Computed values

| Compound | Symmetry | Case | measured | Theory | Remark | Result |
|---|---|---|---|---|---|---|
| In3GaPAs3 | #25 | - | - | PET-OMAD-S (machine-learned potential) | - | energy of formation -0.22 eV per atom |
| Cr3Se4 | C2/m | - | - | DFT (PBEsol) | - | volume 18.6 Å³ per atom |
| Mg2Zn2Se3Te | #156 | - | - | PET-MAD-S 1.6 (machine-learned potential) | - | lowest optical phonon at the zone centre (negative if imaginary) 36.20 cm⁻¹ |
| bcc scandium | - | - | - | r2SCAN meta-GGA | - | density of states within about 0.2 eV of the Fermi level 2.256 states/eV per atom; mean Fermi velocity 2.370 10⁵ m/s |
| ZrS2 (zirconium disulfide) | - | freestanding sheet, uniaxial strain εyy = +1.2%, y in-plane and ⊥ shortest lattice vector | - | DFT-LDA | - | calculated band gap 0.92 eV |
| ZrCrCSi | #160 | - | - | PET-OMat-S (machine-learned potential) | - | elastic constant C44 27.78 GPa; Poisson's ratio (Hill average) 0.369; longitudinal speed of sound in a polycrystal 5.992 km/s; transverse speed of sound in a polycrystal 2.730 km/s; elastic Debye temperature 384.3 K |
| Bi2CoNiO6 | #99 | - | - | HSE06 hybrid DFT | - | largest spin moment on one atom 1.157 μB |
| MgNiO2 | #156 | - | - | DFT (PBE) | - | density 5.042 g/cm³; mean distance to the nearest neighbour 2.111 Å; lattice constant a 3.008 Å; lattice constant c 14.50 Å; mean distance from the Mg site to its 6 nearest neighbours 2.112 Å |
| InSnTe2 | #123 | - | - | MACE-MPA-0 (machine-learned potential) | without LO-TO splitting | top optical phonon 81 cm⁻¹ |
| TaSiCSn | #25 | - | - | DFT (PBE) | - | longest distance from Ta to its first shell of neighbours 3.101 Å |
| ZrVSi4 | F222 | - | - | DFT (PBEsol) | - | energy of formation -0.54 eV per atom |
| diamond (carbon) | - | at 1.5 GPa | C (diamond, Fd-3m) at ambient pressure: bulk modulus = 440 GPa | PET-OMAD-S (machine-learned potential) | - | bulk modulus 430 GPa |
| Ga2AlP3 | Cc | - | - | GFN1-xTB (tight binding) | - | energy relative to the Imm2 order -0.120 meV/atom |
| NbWO5 | #107 | - | - | MACE-MPA-0 (machine-learned potential) | without LO-TO splitting | top optical phonon 848 cm⁻¹ |
| shcherbinaite (vanadium pentoxide) | - | - | - | DFT (PBEsol) | - | hole mass (harmonic mean over directions) 2.499 m_e |
| In2GaAlSe6 | #146 | - | - | CHGNet 0.3.0 (machine-learned potential) | - | volume 24.1 Å³ per atom |
| CuAlTi2O6 | #146 | biaxially strained by +1.2% in the (0001) plane | - | r2SCAN meta-GGA | doubtful | mean electronic relative permittivity 8.003; long-wavelength refractive index (mean over directions) 2.829 |
| ReMoS2Te2 | #156 | biaxially strained by +0.8% in the (0001) plane | - | PBE+D3(BJ) | - | volume 20.1 Å³ per atom |
| zinc blende cadmium telluride | #216 | constrained to the HgTe lattice | - | r2SCAN meta-GGA | - | mean distance to the nearest neighbour 2.848 Å; mean distance from the Cd site to its 4 nearest neighbours 2.848 Å |
| MgLi2 | #227 | biaxially strained by +1% in the (001) plane | - | DFT (PBEsol) | doubtful | lowest optical phonon at the zone centre (negative if imaginary) 40.36 cm⁻¹ |
| TaWCo6 | P-6m2 | - | - | DFT (PBEsol) | - | density of states within about 0.2 eV of the Fermi level 0.984 states/eV per atom; largest spin moment on one atom 0.009 μB |
| ScCd2 | #141 | - | - | DFT (PBE) | - | energy of formation -0.18 eV per atom |
| ordered In0.75Ga0.25Se | #156 | biaxially strained by -2% in the (10-10) plane | - | HSE06@PBE | - | calculated smallest direct gap 0.828 eV |
| Zr5C2O3 | #166 | - | - | DFT-LDA | - | volume 11.9 Å³ per atom |
| GeF2 (germanium difluoride) | #62 | - | GeF2 (P212121): volume = 16.73 Å³/atom (diffraction) | rev-vdW-DF2 | - | volume 16.0 Å³ per atom |
| Cs2Ni3MnF12 | #166 | - | - | r2SCAN meta-GGA | - | largest spin moment on one atom 2.980 μB |
| MgGeN2 (magnesium germanium nitride) | #160 | biaxially strained by -0.8% in the (0001) plane | - | DFT (PBEsol) | - | lowest optical phonon at the zone centre (negative if imaginary) 147.4 cm⁻¹ |
| ordered GaP0.25As0.75 | #38 | - | - | PET-MAD-S 1.6 (machine-learned potential) | - | shear modulus (Hill average) 42.31 GPa; Young's modulus (Hill average) 104.6 GPa; Poisson's ratio (Hill average) 0.236; Vickers hardness (empirical estimate) 6.389 GPa; longitudinal speed of sound in a polycrystal 4.942 km/s; transverse speed of sound in a polycrystal 2.906 km/s |
| CdI2-type magnesium chloride | - | biaxially strained by +1% in the (0001) plane | - | rVV10 | - | mean electron mass 0.36 electron masses |
| BiSbSeTe2 | - | freestanding sheet, in-plane strain: +1%, biaxial | - | HSEsol | - | calculated smallest direct gap 1.356 eV |
| Pt2IrNiSi4 | #6 | uniaxial strain ∥ [001]: +1.5% | - | DFT (PBE) | - | density of states within about 0.2 eV of the Fermi level 0.258 states/eV per atom; energy relative to the unstrained cell 2.021 meV/atom; uniaxial stress, positive in tension 3.014 GPa |
| In2GaAlO6 | #187 | uniaxial strain ∥ [0001]: +2.25% | - | GW (G0W0@PBE) | - | calculated smallest direct gap 3.624 eV |